[LDA] AgCl in P63mc: mean atomic volume = 24.0 Å3/atom; vs experiment: AgCl (Fm-3m): volume 21.33 Å³/atom (diffraction)
[r²SCAN] TiTa2NbC4 in Cmmm: mean atomic volume = 10.9 Å3/atom
[PET-MAD-S 1.6 (machine-learned potential)] CABB double perovskite, -0.8% (001) biaxial strain: mean atomic volume = 36.1 Å3/atom
[PET-OMat-S (machine-learned potential)] ZrNbO4 in R-3m, -2.25% uniaxial strain along [11-20]: mean atomic volume = 10.9 Å3/atom
[PBE] Sc3SnC in Pm-3m: mean atomic volume = 18.7 Å3/atom
[WC] Sr2ScNbO6 in Amm2: mean atomic volume = 13.3 Å3/atom
[PBE] Nb2MoCN2 in P3m1: mean atomic volume = 10.8 Å3/atom
[LAK] wurtzite Si0.5Ge0.5 in P6_3mc, +1.2% (11-20) biaxial strain: mean atomic volume = 22.4 Å3/atom
[PBE] W2MoGeSi5 in Cm, -2% [010] uniaxial strain: mean atomic volume = 13.7 Å3/atom
[PBEsol] ordered Hf0.5Ti0.5Si in P2_1/m: mean atomic volume = 15.7 Å3/atom
[PET-OMat-S (machine-learned potential)] ordered Ta0.75Nb0.25C in C2/m: mean atomic volume = 11.3 Å3/atom
[PBE+D3(BJ)] TaSn2S6 in P-3m1: mean atomic volume = 21.1 Å3/atom
[MACE-MPA-0 (machine-learned potential)] ordered ZnS0.75Te0.25 in P3m1: mean atomic volume = 22.3 Å3/atom
[PET-MAD-S 1.6 (machine-learned potential)] Ag11CuSn4 in Pmm2, -1.2% (001) biaxial strain: mean atomic volume = 18.3 Å3/atom
[LDA] TiSi2O6 in C2, +1.5% biaxial strain in the (001) plane: mean atomic volume = 13.6 Å3/atom
[PBEsol] YSc in P-6m2, +1.2% (0001) biaxial strain: mean atomic volume = 27.9 Å3/atom